Simulation summary

Task: estimate the MACE-MPA-0 (machine-learned potential) result for rhombohedral Li4CoAuIn2 (space group R3m).
Answer: V/N 16.3 A^3/atom

Q: What does MACE-MPA-0 (machine-learned potential) give for Zn2SnSiO6 (space group R3) (+2.4% biaxial strain in the (0001) plane)?
A: The V/N is 11.1 A^3/atom.

Task: estimate the PET-OMAD-S+D3(BJ) (machine-learned potential) result for tetragonal ordered Sr0.5Ba0.5ZrO3 (space group P4/mmm) (+0.75% [100] uniaxial strain).
Answer: V/N 14.2 A^3/atom

Q: What does PET-OMat-S (machine-learned potential) give for hcp Ru (space group P63/mmc) (+1% biaxial strain in the (0001) plane)?
A: The V/N is 14.0 A^3/atom.
Measurements on unstrained Ru (P63/mmc) find a volume of 13.57 Å³/atom (diffraction).

Task: estimate the PET-OMAD-S (machine-learned potential) result for tetragonal NaLaTi2O6 (space group P4/mmm) (at p = 12 GPa).
Answer: V/N 10.9 A^3/atom

Q: What does vdW-DF give for monoclinic PdAu5Al6 (space group C2/m)?
A: The V/N is 18.2 A^3/atom.

Q: What does PBEsol give for trigonal ordered Sn0.25Ge0.375Si0.375 (space group P3m1) (at p = 4 GPa)?
A: The V/N is 23.1 A^3/atom.

Q: What does r2SCAN+D3(BJ)-ATM give for hexagonal ordered Ta0.5Nb0.5N (space group P-6m2)?
A: The V/N is 10.6 A^3/atom.

Task: estimate the MACE-MPA-0 (machine-learned potential) result for pyrochlore Bi2Sn2O7 (+2% [001] uniaxial strain).
Answer: V/N 14.1 A^3/atom

Q: What does SevenNet-l3i5 (machine-learned potential) give for γ-Nb5Si3?
A: The V/N is 16.5 A^3/atom.
In experiments on Nb5Si3 (I4/mcm), the volume is 15.91 Å³/atom (diffraction).

Q: What does LDA give for orthorhombic Ga4NAs3 (space group Cmmm) (at p = 12 GPa)?
A: The V/N is 14.8 A^3/atom.

Q: What does PBE give for tetragonal Pr2NiGa12 (space group P4/nbm)?
A: The V/N is 19.2 A^3/atom.

Task: estimate the Stillinger-Weber (force field) result for ZnSe (-2% [111] uniaxial strain).
Answer: V/N 22.6 A^3/atom
Measurements on unstrained ZnSe (F-43m) find a volume of 22.55 Å³/atom (diffraction).

Task: estimate the PBE result for monoclinic Ti3Pd4NiSi8 (space group Pm) (-1.5% [100] uniaxial strain).
Answer: V/N 14.6 A^3/atom

Q: What does PET-OMat-S+D3(BJ) (machine-learned potential) give for orthorhombic ordered Ga0.5Al0.5P0.5Sb0.5 (space group Pmm2) (-1% equibiaxial strain in (010))?
A: The V/N is 24.0 A^3/atom.

Task: estimate the SevenNet-l3i5+D3(BJ) (machine-learned potential) result for In6GaAlN8 (space group Pm) (-1% biaxial strain in the (001) plane).
Answer: V/N 14.4 A^3/atom

Task: estimate the AM05 result for cubic TiMoCo4 (space group F-43m).
Answer: V/N 11.6 A^3/atom

Q: What does LDA give for rhombohedral GeS (space group R3m)?
A: The V/N is 18.9 A^3/atom.
Experimentally, GeS (Pnma) has a volume of 20.54 Å³/atom (diffraction).

Q: What does SevenNet-l3i5 (machine-learned potential) give for trigonal Co3Ni2Ru (space group P-3m1)?
A: The V/N is 11.4 A^3/atom.

Q: What does rigid-ion Morse (force field) give for rhombohedral BaTiO3 (remark: doubtful)?
A: The V/N is 12.8 A^3/atom.
Experiment gives it a volume of 12.84 Å³/atom (diffraction).

Q: What does PBE give for wurtzite InSb (-1% equibiaxial strain in (10-10))?
A: The V/N is 36.1 A^3/atom.
As measured, unstrained InSb (F-43m) has a volume of 33.98 Å³/atom (diffraction).

Q: What does SevenNet-l3i5 (machine-learned potential) give for monoclinic MnCoB2 (space group P2_1/m)?
A: The V/N is 8.0 A^3/atom.

Q: What does LDA give for TiSn3S2Se6 (space group P3m1) (at 4.5 GPa)?
A: The V/N is 21.3 A^3/atom.

Task: estimate the PW91 result for InP.
Answer: V/N 26.5 A^3/atom
Measurements on it find a volume of 25.27 Å³/atom (diffraction).